Within r²SCANh, rhombohedral KCuSb2Te4 (No. 160) is found to have a calculated minimum direct energy gap of 0.95 eV, a density of 5.55 g/cm^3 and a formation energy ΔEcp relative to the most competing phases of 48 meV per atom. Within hybrid DFT (HSE06), orthorhombic CuHgInTe3 (No. 17) is found to have a calculated minimum direct energy gap of 0.64 eV, a density of 6.56 g/cm^3 and a formation energy ΔEcp relative to the most competing phases of 3 meV per atom. orthorhombic SrFe2OS2 (No. 59) was studied in hybrid DFT (HSE06), where its calculated minimum direct energy gap equals 2.52 eV. Within DFT (r2SCAN), Li5Al10Nb3V2N20 (P21/m) is found to have a calculated minimum direct energy gap of 0.64 eV. ZnB12C2 (Imma) was studied in hybrid DFT (HSE06), where its calculated minimum direct energy gap equals 1.80 eV. Within hybrid DFT (HSE06), triclinic Tl2PdAs4Se6S2 (No. 2) is found to have a calculated minimum direct energy gap of 1.60 eV and a calculated Eg (with SOC) of 1.41 eV. cubic ordered GaSb0.25As0.75 (No. 215) was studied in hybrid DFT (HSE06), where its calculated minimum direct energy gap equals 0.83 eV. When GaSb0.25As0.75 (alloy, F-43m) is measured, the band gap is 1.08 eV (film, 300 K, photoemission). Within hybrid DFT (HSE06), tetragonal tellurium dioxide (No. 113) is found to have a calculated minimum direct energy gap of 5.02 eV. Experiment gives TeO2 (alpha-TeO2 (paratellurite), P41212) a smallest direct gap of 3.79 eV (powder, diffuse reflectance spectroscopy). Within hybrid DFT (HSE06), rhombohedral LaSm(BO3)2 (No. 148) (remark: 4f levels left out) is found to have a calculated minimum direct energy gap of 6.52 eV. Within hybrid DFT (HSE06), hexagonal TiSi2N4 (No. 194) is found to have a calculated minimum direct energy gap of 2.87 eV, a density of 3.48 g/cm^3 and a formation energy ΔEcp relative to the most competing phases of 172 meV per atom. orthorhombic Cu2SiO3 (No. 36) was studied in hybrid DFT (HSE06), where its calculated minimum direct energy gap equals 3.21 eV. rhombohedral LiScTi2O6 (No. 146) was studied in hybrid DFT (HSE06), where its calculated minimum direct energy gap equals 5.28 eV.